Calculated properties

We ran LAK on SrPd₂P₄ (space group #139) and found that its theoretical band gap is 0.00 eV.
When TiO2-II (space group Pbcn) is calculated with revM06, the theoretical band gap is 6.31 eV. As measured, TiO2 (Pbcn) has a band gap of 3.18 eV (powder, nanostructure, valence-loss EELS and UV-VIS diffuse reflectance).
We ran r2SCAN on HgZnSTe (space group #24) (uniaxial [001] strain of +0.75%) (remark: without LO-TO splitting) and found that its top optical phonon is 289 cm-1.
We ran LAK on Rb₂KInBr₄ (space group #10) and found that its volume is 39.1 Å³/atom.
When Mg7HgO8 (space group Pmmm) is calculated with DD-r2SCANH, the theoretical band gap is 4.06 eV.
We ran HSE12 on hcp Ni and found that its lowest optical phonon at the zone centre (negative if imaginary) is 136.6 cm⁻¹.
When SrRuIrO₆ (space group #149) is calculated with PBEsol, the elastic constant C13 is 57.61 GPa, the elastic constant C33 is 88.27 GPa, the elastic constant C44 is 36.05 GPa, the largest spin moment on one atom is 0.666 μB, the Poisson's ratio (Hill average) is 0.333 and the longitudinal speed of sound in a polycrystal is 4.793 km/s.
When BaCN₂ (space group #166) (biaxial ε_∥ = +1%, (0001) plane) is calculated with evGW0@r2SCAN, the theoretical band gap is 4.55 eV.